Crystal, Symmetry, Case, Functional, Remark, Result, measured
GaAlAsSb, R3m, -, r2SCAN+rVV10, -, cell volume per atom 26 Å^3/atom, -
MgZnO₂, "P3m1, #156", -, GW (G0W0 from PBE), -, calculated E_g^dir 3.564 eV, "MgZnO2 (alloy, P63mc): band gap 4.5 eV (film)"
In₂Al₂P₃Sb, "Cmm2, #35", -, DFT-PBE, -, cell volume per atom 26 Å^3/atom, -
GaAl₂P₃, "Cm, #8", uniaxial strain ε = +3% along [001], DFT-PBE, -, strain energy 8.878 meV atom⁻¹; axial stress under uniaxial loading (tensile positive) 4.560 GPa, -
Sn₂SeTe, "R-3m, #166", with the lattice vectors of Pb₂SeTe, optB88-vdW, doubtful: the gap is so narrow that the bands may be crossed or inverted, calculated band-gap energy 0.1 eV, -
PtPdNi₂Ge₄, "Pm, #6", under biaxial strain of -2% in the (001) plane, DFT-r2SCAN, -, calculated band-gap energy 0.0 eV, -
SrGaGeH, P3m1, -, PET-OMAD-S (machine-learned potential), -, lowest zone-centre optic mode frequency (negative when imaginary) 113.3 cm-1, -
Ni₃Cu₃Sn₂, "Pm, #6", uniaxial strain ε = -2% along [100], DFT-PBE, -, unit cell dimension a 4.467 angstrom; length of lattice vector b 4.357 angstrom; lattice parameter c 5.606 angstrom; theoretical density 9.195 g cm⁻³; ⟨d_NN⟩ 2.571 angstrom; min. Cu–1NN distance 2.541 angstrom, -
Co₂PdNi₃, "P3m1, #156", under biaxial strain of -4.5% in the (0001) plane, DFT-PBEsol, -, strain perpendicular to the (0001) plane 2.911 %, -
Ba₂TaIrO₆, "P4/mmm, #123", -, DFT-r2SCAN, -, cell volume per atom 14 Å^3/atom, -
HfSiGe₂, "P-4m2, #115", -, DFT-PBE, -, average DOS within approximately ±0.2 eV of the Fermi level 0.447 states/eV per atom; ⟨v_F⟩ 3.132 10⁵ m/s, -
cubic perovskite BaNbO₃, "Pm-3m, #221", uniaxial strain ε = +1.5% along [110], DFT-r2SCAN, -, cell volume per atom 14 Å^3/atom, unstrained BaNbO3 (Pm-3m): volume 13.18 Å³/atom (diffraction)
BaPbHf2O6, P4/mmm, -1.5% biaxial strain in the (001) plane, MACE-MPA-0 (machine-learned potential), -, cell volume per atom 14 Å^3/atom, -
yttrium sesquioxide, "P6/mmm, #191", with the lattice vectors of La₂O₃, DFT-PBE, -, ⟨d_NN⟩ 2.465 angstrom; mean Y-site bond distance (CN = 6) 2.465 angstrom, -
MnPt₂Ni₉, "Cmmm, #65", -, PET-OMat-S (machine-learned potential), -, lowest zone-centre optic mode frequency (negative when imaginary) 78.81 cm-1, -
SnSbCl, "P3m1, #156", -, DFT-PBE, -, formation energy -0.2 eV per atom, -
BaSrHf₂O₆, "R3m, #160", -, MACE-MPA-0+D3(BJ) (machine-learned potential), doubtful; without LO-TO splitting, highest optical phonon frequency at Γ 815 cm-1, -
RbNaH2O2, Pm, -, DFT-PBE, doubtful, maximum first-shell bond length around rubidium 3.551 angstrom, -
Mn₂OS, "R-3m, #166", in the ferromagnetic phase, DFT-PBEsol, doubtful, formation energy -0.8 eV per atom, -
rhombohedral Sb2Se3, R-3m, -, DFT (LDA), -, bulk modulus B_0 49 GPa, "Sb2Se3 (Pnma): bulk modulus 30 GPa (powder, pressure-volume equation of state)"
GeCr₂SiTe₆, "R3, #146", -, r2SCAN+rVV10, -, maximum spin magnetic moment on a single atom 3.197 μ_B, -
WSiC2, P-4m2, -, DFT-PBE, without LO-TO splitting, highest optical phonon frequency at Γ 707 cm-1, -
CaLuScTe₂Se₂, "P2/m, #10", -, optB88-vdW, -, m_e* 0.38 m_0, -
Li₂NbVF₆, "R3, #146", strained +1.12% in shear between [0001] and [11-20], DFT-r2SCAN, doubtful, m_h* (harmonic average over directions) 3.006 m_0, -